DFT results

1. cubic tantalum carbide (TaC) [F-43m]: PBE density of states within about 0.2 eV of the Fermi energy 0.359 states/eV per atom, mean Fermi velocity ⟨v<sub>F</sub>⟩ 6.943 10⁵ m/s, VRH shear modulus G 78.87 GPa, aggregate Young's modulus Y (VRH) 212.4 GPa [measured: TaC (Fm-3m): shear modulus 216 GPa (room-temperature experiment of Brown et al. 1966), Young's modulus 560 GPa]
2. trigonal Ti<sub>2</sub>ZrN<sub>3</sub> [P-3m1]: optB86b-vdW density of states within about 0.2 eV of the Fermi energy 0.360 states/eV per atom
3. tetragonal aluminum tantalate (AlTaO<sub>4</sub>) [P-4m2], at 4.5 gigapascals: PBE0@PBE calculated lowest direct bandgap 5.740 eV
4. TaZrSe3Te [P3m1], on the lattice of TaMoSe3Te: rev-vdW-DF2 density of states within about 0.2 eV of the Fermi energy 0.778 states/eV per atom
5. monoclinic GaScSi<sub>2</sub>O<sub>7</sub> [C2], at 10 gigapascals: PET-OMAD-S (machine-learned potential) atomic volume 10.3 Å³/atom
6. Cs2LiInBr6 [P4/mmm]: revPBE+D3(BJ) atomic volume 34.2 Å³/atom
7. monoclinic Ti<sub>2</sub>NiS<sub>2</sub>Se<sub>2</sub> [Cm]: PBEsol enthalpy of formation -1.12 eV/atom
8. Ba2ZrTiO6 [I4mm], on the lattice of Pb2ZrTiO6: LAK calculated lowest direct bandgap 3.036 eV
9. tetragonal Co<sub>8</sub>Nb<sub>3</sub>Ti [P-4m2]: PET-OMat-S (machine-learned potential) bulk modulus K 200 GPa
10. Bi3SbTe6 [Pm], +2.4% uniaxial strain along [100], other dimensions held: HSE06 calculated band gap 0.67 eV
11. 6H-zinc sulfide: PBE reciprocal of the direction-averaged inverse hole effective mass 0.398 m_0 [measured: ZnS (phase not stated): hole mass 0.57 m_e (average weighted mass)]
12. NaO [Immm], -1.2% biaxial strain in the (010) plane: PET-MAD-S 1.6+D3(BJ) (machine-learned potential) E<sub>strain</sub> 1.306 meV per atom, average in-plane stress (σ<sub>xx</sub> + σ<sub>yy</sub>)/2 (tensile > 0) -1.403 GPa
13. rhombohedral ZnMg<sub>6</sub>O<sub>7</sub> [R-3m], (10-10) plane strained biaxially by -2.25%, remaining dimensions unchanged: PBEsol average distance from each atom to its closest neighbor 2.066 angstrom, shortest bond length from Mg to its first coordination sphere 2.054 angstrom, longest Mg–X distance (X = first-shell neighbor) 2.094 angstrom
14. Li2MnFeO4 [P2], -0.5% biaxial strain in the (001) plane: PBE (remark: doubtful) c-axis lattice parameter 4.318 angstrom, longest O–X distance (X = first-shell neighbor) 2.249 angstrom
15. hexagonal GaTe [P63/mmc]: r²SCAN+D3(BJ)-ATM atomic volume 30.7 Å³/atom [measured: GaTe (C2/m): volume 29.94 Å³/atom (diffraction)]
16. monoclinic Sn<sub>6</sub>SiC<sub>5</sub> [Cm], at 6 gigapascals: LDA density of states within about 0.4 eV of the Fermi energy 0.250 states/eV per atom